First-principles data

ωB97X predicts that HgGeF6 (R-3) has a calculated widest gap near the Fermi level of 10.08 eV and a calculated gap between filled and empty levels of 10.08 eV.

HSE06 hybrid DFT predicts that Lu substituting for Ba in BaCdP2O7 (P-1) (1 in 4) has a calculated widest gap near the Fermi level of 5.092 eV and a calculated gap between filled and empty levels of 0.000 eV.

HISS predicts that chlorine replacing iodine (4-fold site) in monoclinic EuI2 (substitution level 1/16) has a calculated widest gap near the Fermi level of 3.971 eV, a calculated gap between filled and empty levels of 3.971 eV, a net spin moment of the cell of 56 μB and a largest spin moment on one atom of 6.981 μB.

HSE06 hybrid DFT gives chlorine replacing selenium (site 1 of 2) in HgCd2SeTe2 (P3m1) (substitution level 1/6) a calculated widest gap near the Fermi level of 0.357 eV and a calculated gap between filled and empty levels of 0.000 eV.

HSE06 hybrid DFT predicts that platinum replacing germanium in GeS2 (I-42d) (substitution level 1/10) (remark: doubtful) has a calculated widest gap near the Fermi level of 1.082 eV. Experimentally, undoped GeS2 (phase not stated) has a band gap of 3.4 eV.

DFT (PBEsol) gives calcium replacing zinc in hexagonal ZnTe (P6_3mc) (substitution level 1/18) a calculated widest gap near the Fermi level of 1.242 eV and a calculated gap between filled and empty levels of 1.242 eV. In experiments on ZnTe (P63mc), the band gap is 2.3 eV (nanostructure, micro-photoluminescence of single nanowires at room temperature).

HSE06 hybrid DFT gives TlSe-type In0.5Ga0.5Te a calculated widest gap near the Fermi level of 0.237 eV and a calculated gap between filled and empty levels of 0.237 eV.

r2SCAN meta-GGA predicts that boron replacing gallium in rock-salt GaN (Fm-3m) (substitution level 1/27) has a calculated widest gap near the Fermi level of 1.329 eV and a calculated gap between filled and empty levels of 1.329 eV. Experimentally, undoped GaN (P63mc) has a band gap of 3.34 eV.

DSH predicts that KOsF6 (R-3) has a calculated widest gap near the Fermi level of 7.200 eV, a calculated gap between filled and empty levels of 7.200 eV and a largest spin moment on one atom of 2.520 μB.

optB88-vdW predicts that VAg3Se4 (Pmn2_1) has a calculated widest gap near the Fermi level of 0.439 eV and a calculated gap between filled and empty levels of 0.439 eV.

r²SCAN50 gives lead replacing iron in FeTlK2O4 (I-4) (substitution level 1/4) (remark: not the ground state; doubtful) a calculated widest gap near the Fermi level of 2.868 eV and a calculated gap between filled and empty levels of 2.868 eV.

HSE06 hybrid DFT gives As substituting for O in Sr4IrO6 (R-3c) (1 in 24) (remark: doubtful) a calculated widest gap near the Fermi level of 1.063 eV.